{"formula": "TiO2", "sg": "P4_2/mnm", "case": "cell parameters taken from SnO2", "xc": "PBEsol", "elastic stiffness coefficient c33 [GPa]": 234.2, "elastic stiffness coefficient c44 [GPa]": 83.84, "Poisson's ratio (Voigt–Reuss–Hill average)": 0.167, "isotropic aggregate V_P [km/s]": 7.162, "polycrystalline transverse sound velocity [km/s]": 4.528, "Debye temperature from elastic constants [K]": 644.1, "lab value": "unstrained TiO2 (P42/mnm): Poisson's ratio 0.28 (296 K, purity 99.6%, sample density 4.01 g/cm3); unstrained TiO2 (rutile, P42/mnm): C33 481.9 GPa, C44 123.9 GPa (single crystal), longitudinal speed of sound 9.26 km/s (polycrystal, Hill average from single-crystal data), transverse speed of sound 5.4 km/s (single crystal), Debye temperature 726 K"}
{"formula": "Cd5S2Se2Te", "sg": "I-4m2", "xc": "PBEsol+D3", "softest optical mode frequency at q = 0 (negative if unstable) [cm-1]": 20.21}
{"formula": "Mg2Zn3O5", "sg": "R3m", "xc": "LDA", "remark": "doubtful: it includes the strain energy of another functional's geometry", "E_form [eV atom⁻¹]": -2.2}
{"formula": "gray antimony (Sb)", "case": "+1% [11-20] uniaxial strain", "xc": "PBE", "cell volume per atom [Å³ per atom]": 33, "lab value": "unstrained Sb (R-3m): volume 30.14 Å³/atom (diffraction)"}
{"formula": "Ge2Si3C3Sn2", "sg": "R3m", "case": "under biaxial strain of -1% in the (0001) plane", "xc": "PBEsol", "remark": "doubtful: the k-mesh, or the interpolation on it, may be too coarse", "electronic DOS in a window of about ±0.2 eV centered on the Fermi energy [states/eV per atom]": 0.092}
{"formula": "VCrS4", "sg": "P-6m2", "case": "cell parameters taken from MoCrS4", "xc": "rVV10", "electronic DOS in a window of about ±0.2 eV centered on the Fermi energy [states/eV per atom]": 0.256, "spin polarization P close to the Fermi level [%]": -35.15, "largest single-site spin moment (m_max) [Bohr magnetons]": 0.706}
{"formula": "MgPbAs2", "sg": "P3m1", "xc": "PBEsol", "E_form [eV atom⁻¹]": -0.1}
{"formula": "Tl3AsS3", "sg": "R3m", "case": "under biaxial strain of +1% in the (11-20) plane", "xc": "LDA", "average electron effective mass [m_e]": 0.32}
{"formula": "SnS2", "sg": "Fd-3m", "case": "+2% strain along [110], no Poisson relaxation", "xc": "PBEsol", "calculated band-gap energy [eV]": 1.0, "lab value": "unstrained SnS2 (P-3m1): band gap 2.31 eV"}
{"formula": "Pd", "sg": "Fm-3m", "case": "+1% biaxial strain in the (001) plane", "xc": "GFN1-xTB (tight binding)", "strain energy [meV atom⁻¹]": -0.130, "average in-plane normal stress (+ tensile, − compressive) [GPa]": 0.237}
{"formula": "Ga2NP", "sg": "P-6m2", "xc": "PBEsol", "remark": "doubtful", "electronic DOS in a window of about ±0.2 eV centered on the Fermi energy [states/eV per atom]": 0.080}
{"formula": "MgLaHg2", "sg": "Fm-3m", "case": "+2% uniaxial strain along [110], other dimensions held", "xc": "PET-OMat-S (machine-learned potential)", "strain energy [meV atom⁻¹]": 2.084, "uniaxial stress σ (positive in tension) [GPa]": 1.274}